First-principles data

With DFT-r2SCAN, we obtain for Zr2Nb7Cd9 [P4/mmm, tetragonal] a mean atomic volume of 20 Å^3/atom.
With DFT-r2SCAN, we obtain for Ca3Mg6Si5 [P6_3/m, hexagonal] a mean atomic volume of 22 Å^3/atom.
Calculations on OsGaAl [Fdd2, orthorhombic] with DFT-r2SCAN yield a mean atomic volume of 14 Å^3/atom.
With DFT-r2SCAN, we obtain for TlPb2LaSnSe4S [R3m, rhombohedral] a mean atomic volume of 30 Å^3/atom.
Calculations on L10 PdZn [P4/mmm, tetragonal] with DFT-r2SCAN yield a mean atomic volume of 14 Å^3/atom. Experimentally, it has a volume of 14.06 Å³/atom (diffraction).
With DFT-r2SCAN, we obtain for CaAl2CO2 [P-3m1, trigonal] a mean atomic volume of 12 Å^3/atom.
Calculations on LiYF4 [I41/a] with DFT-r2SCAN yield a mean atomic volume of 12 Å^3/atom. When it is measured, the volume is 11.93 Å³/atom (diffraction).
With DFT-r2SCAN, we obtain for Co3AlO6 [R-3, rhombohedral] a mean atomic volume of 8 Å^3/atom.
With DFT-r2SCAN, we obtain for CsNaBi [I4/mmm, tetragonal] a mean atomic volume of 44 Å^3/atom.
With DFT-r2SCAN, we obtain for Fe4Co3Ni [Im-3m, cubic] a mean atomic volume of 11 Å^3/atom.
Calculations on V2B3 [Cmcm] with DFT-r2SCAN yield a mean atomic volume of 8 Å^3/atom. In experiments on it, the volume is 8.41 Å³/atom (diffraction).
Calculations on Mg2FeGaAl2O8 [C2221] with r2SCAN+U yield a mean atomic volume of 10 Å^3/atom.
Calculations on LiCaPO4 [P31c] with DFT-r2SCAN yield a mean atomic volume of 12 Å^3/atom. In experiments on it, the volume is 11.63 Å³/atom (diffraction).
With DFT-r2SCAN, we obtain for Zn3BeSe4 [P-43m, cubic] a mean atomic volume of 21 Å^3/atom.
Calculations on MgHf3N4 [Pm-3m, cubic] with DFT-r2SCAN yield a mean atomic volume of 11 Å^3/atom.
Calculations on In3SbTe3 [Cm, monoclinic] with r2SCAN+rVV10 yield a mean atomic volume of 36 Å^3/atom.
With DFT-r2SCAN, we obtain for Ca4InO5 [I4/m, tetragonal] a mean atomic volume of 14 Å^3/atom.
With DFT-r2SCAN, we obtain for MoTc6Ge [P4/mmm, tetragonal] a mean atomic volume of 14 Å^3/atom.
Calculations on Ac3AsSe2 [Immm, orthorhombic] with r2SCAN+rVV10 yield a mean atomic volume of 32 Å^3/atom.
Calculations on Rb2Tl2HgMn5Te8 [P2_12_12, orthorhombic] with r2SCAN+rVV10 yield a mean atomic volume of 32 Å^3/atom.
Calculations on GeTa2SbS4 [P-3m1, trigonal] with vdW-DF3-opt2 yield a mean atomic volume of 20 Å^3/atom.
With r2SCAN+rVV10, we obtain for CaSb2S4 [Pnma, orthorhombic] a mean atomic volume of 25 Å^3/atom.
Calculations on BaAu2O2 [I4/mmm] with DFT-r2SCAN yield a mean atomic volume of 32 Å^3/atom.
With DFT-r2SCAN, we obtain for LiSrPbReO6 [R3] a mean atomic volume of 12 Å^3/atom.